Calculations on the (001) surface of CrCo2 (Cmcm) (9.8 Å film) with PBEsol (remark: doubtful) yield a magnetic moment of 0.2 μB/atom.
With PET-OMAD-S (machine-learned potential), we obtain for Pd8Ag (I4/mmm) a lowest ω_opt(Γ) (< 0 if imaginary) of 121.4 cm⁻¹.
Calculations on monoclinic InGa₃N₃As (#8) with PBEsol yield a bulk modulus B of 121 GPa.
With r²SCAN, we obtain for orthorhombic Y₆Rh₄Zn₅Au (#38) a cell volume per atom of 20 Å3/atom.
With PET-OMAD-S (machine-learned potential), we obtain for the (110) surface of YScAg4 (P4/mmm) (10.1 Å film) a surface energy of 1.1 J m⁻².
With BEEF-vdW, we obtain for tetragonal MnPt₅P (#123) a magnetic moment of 0.6 μB/atom. In experiments on it, the saturation moment per atom is 0.6414 μB (layered tetragonal, single crystal, in a saturating field, 2 K, magnetisation).
Calculations on hexagonal BaMgCu (#189) with mBEEF yield an electronic density of states near the Fermi level (within about 0.4 eV) of 0.686 states/eV per atom.
With HSE12s, we obtain for cubic Sc₆Si₂C(111) (#225) (10.0 Å slab) an electronic density of states near the Fermi level (within about 0.2 eV) of 0.735 states/eV per atom.
With r²SCAN, we obtain for cubic LiTaCoAl (#216) a cell volume per atom of 13 Å3/atom.
With HSE06, we obtain for YSc2GaN (P4/mmm) an electronic density of states near the Fermi level (within about 0.4 eV) of 0.377 states/eV per atom.
With HSE06, we obtain for a neutral missing Zr atom (v_Zr) (site 3 of 3) in orthorhombic Zr₅TiZn₆ (#65) (36 atoms per supercell, pure elements as reference) (remark: doubtful: it includes the strain energy of another functional's geometry) a formation enthalpy of 2.2 eV.
Calculations on tetragonal Pd₈Al(001) (#139) (3.9 Å slab) with r²SCAN yield a surface energy of 1.8 J m⁻².
With Hartree-Fock, we obtain for a neutral H interstitial (Hᵢ) in monoclinic H₃CuZnO₃Cl (#11) (periodic cell with 36 atoms) a calculated HOMO-LUMO energy gap ΔE_HL of 11.31 eV.
With PBEsol, we obtain for a neutral missing Ag atom (v_Ag) (site 2 of 2) in tetragonal Ag₂CuInS₄ (#82) (periodic cell with 32 atoms) an electronic density of states near the Fermi level (within about 0.4 eV) of 0.664 states/eV per atom.
With r2SCAN+SOC, we obtain for a neutral missing C atom (v_C) (site 2 of 3) in monoclinic Hf₆C₅O (#12) (periodic cell with 36 atoms) an electronic density of states near the Fermi level (within about 0.4 eV) of 0.198 states/eV per atom.
With r2SCAN+rVV10+SOC, we obtain for K on the Ba site (K_Ba) in cubic BaMnAl₃ (#221) (1 out of 8) a ΔE_sub of 1.4 eV.